{"compound": "H", "space_group": "Pa-3", "system": "at 1 GPa", "method": "rVV10", "remark": "without LO-TO splitting", "ω_max(Γ) [cm⁻¹]": 4345, "expt.": "H2 (P63/mmc) at ambient pressure: highest zone-centre phonon 4150 cm⁻¹ (coherent Raman spectroscopy of the Q1(0) vibron)"}
{"compound": "Mo2 S1 Se2 Te1", "space_group": "R3m, rhombohedral", "system": "biaxial ε∥ = -1.2%, (0001) plane", "method": "r2SCAN+D3(BJ)", "remark": "without LO-TO splitting", "ω_max(Γ) [cm⁻¹]": 437}
{"compound": "RbIn4I5", "space_group": "I4/m", "system": "+2.25% biaxial strain in the (001) plane, other dimensions held", "method": "PBEsol", "remark": "without LO-TO splitting", "ω_max(Γ) [cm⁻¹]": 112}
{"compound": "CuAlSe2", "space_group": "P42/m", "system": "+1.5% biaxial strain in the (001) plane", "method": "PBEsol", "remark": "without LO-TO splitting", "ω_max(Γ) [cm⁻¹]": 427}